Calculated properties

PBEsol gives LaLuAl2O6 (I-42m) ([001] axis strained uniaxially by +2.4%) a direction-averaged hole mass mh (harmonic mean) of 0.946 m_0.

r²SCAN gives β′-AgZn (Pm-3m) (ε = +2% along [111], all other strain components zero) a D(E) averaged from about 0.2 eV below to about 0.2 eV above EF of 0.238 states/eV per atom, a mean carrier speed at the Fermi energy of 15.09 10⁵ m/s, a strain energy of 3.778 meV per atom and a σ_uniaxial (tensile > 0) of 3.728 GPa.

HSE06@PBE gives ordered Hf0.5Zr0.5S2 (P21/m) a calculated Eg^dir of 1.944 eV.

MEAM (force field) gives MnCo (Pm-3m) a volume of 11.4 Å³/atom.

In the lab, unstrained LiI (Fm-3m) shows a static permittivity of 16.85. PBE predicts that wurtzite LiI (under biaxial strain of +2.4% in the (0001) plane, other dimensions fixed) has a static k value of 5.5.

rigid-ion Morse (force field) gives MgZn3O4 (P-43m) (-1.5% uniaxial strain along [001]) a strain energy of 0.314 meV per atom and a σ_uniaxial (tensile > 0) of -0.548 GPa.

PBEsol predicts that PbGe3 (P-6m2) (remark: doubtful: differences from other cells or methods may come from unequal k-meshes, smearings or other settings) has a softest optical mode frequency at q = 0 (negative if unstable) of 22.76 cm⁻¹.

PBEsol predicts that R8 Ge (under biaxial strain of -2.25% in the (11-20) plane, other dimensions fixed) has an average nearest-neighbor distance of 2.451 Å, a shortest Ge nearest-neighbour distance of 2.445 Å and a largest Ge–ligand distance in the first coordination shell of 2.513 Å.

As measured, Sb2Se3 (Pnma) has a volume of 26.92 Å³/atom (diffraction). vdW-DF-C09 predicts that rhombohedral Sb2Se3 has a volume of 27.0 Å³/atom.

CHGNet 0.3.0 (machine-learned potential) gives MgMnOS (Cm) a bulk modulus of 88 GPa.

LDA predicts that RuIr3Ni2Si3 (P3m1) ([0001] axis strained uniaxially by -3%) has a D(E) averaged from about 0.2 eV below to about 0.2 eV above EF of 0.692 states/eV per atom.

HSEsol gives GeSiO4 (Imm2) a calculated E_gap of 6.17 eV.